## Hf3TiSe8 (C2/m)
r²SCAN results
remark: without LO-TO splitting
top optical phonon: 248 cm-1

## BaSrRu4P4 (Cmmm)
r²SCAN+SOC results
volume: 19 Å³/atom

## VZn (P21/m)
PBEsol results
bulk modulus: 155 GPa

## Pt2Cu5Ni (I4/mmm), +1% biaxial strain in the (100) plane
HSE06 results
volume: 13 Å³/atom

## Cu3ZnGa2 (P4/mmm)
HSE12s results
volume: 14 Å³/atom

## SrCuO2 (P4/mmm), on the lattice of CaCuO2
BLYP results
net moment: 0.0 μB/atom

## TiAs (titanium arsenide) (P63/mmc), +3% uniaxial strain along [11-20]
r²SCAN results
lattice constant a: 3.651 Å
lattice constant c: 11.92 Å
density: 5.823 g/cm³
mean distance to the nearest neighbour: 2.557 Å
shortest distance from Ti to its first shell of neighbours: 2.531 Å
longest distance from Ti to its first shell of neighbours: 2.659 Å
expt.: unstrained TiAs (B_i, P63/mmc): a = 3.64, c = 12.05 Å

## K2MgC2O6 (R-3m)
evGW0@PBEsol results
calculated smallest direct gap: 7.700 eV

## B20 osmium monosilicide
PET-MAD-S 1.6 (machine-learned potential) results
volume: 13 Å³/atom
expt.: volume = 13.22 Å³/atom (diffraction)

## Be2CdZn3Te6 (P3m1)
LDA results
calculated smallest direct gap: 1.381 eV

## Na2InSbI6 (R3)
HSE06 results
calculated band gap: 1.7 eV

## InGa2B2P5 (R3m)
PBEsol results
remark: without LO-TO splitting
top optical phonon: 720 cm-1

## ZrAuAl2 (P4/mmm), on the lattice of ZrAuGa2
HSE06 results
calculated band gap: 0.0 eV

## ScLuO3 (P-6m2)
SevenNet-l3i5 (machine-learned potential) results
energy of formation: -3.4 eV/atom

## Y6Ru4AgAu (I4/mmm)
PET-OMAD-S (machine-learned potential) results
bulk modulus: 97 GPa

## ordered MgS0.4Te0.6 (I-4m2), +5.4% shear strain between [110] and [001]
r²SCAN results
remark: without LO-TO splitting
top optical phonon: 329 cm-1